First-principles data

1. RbKNaSb in P63mc: PBEsol θ_D^el 173.1 K
2. tetragonal ordered In0.75Ga0.25As in P-4m2, (110)-plane biaxial strain: -0.75%: r2SCAN lowest q = 0 optical phonon frequency ν_opt (minus sign if imaginary) 48.27 cm⁻¹
3. chalcopyrite CuInSe2, (110)-plane biaxial strain: +2.4%: LDA mean atomic volume 24.3 Å3/atom; vs experiment: unstrained CuInSe2 (I-42d): volume 24.29 Å³/atom (diffraction)
4. K2HfTaO6 in Fm-3m: SevenNet-l3i5 (machine-learned potential) incompressibility 164 GPa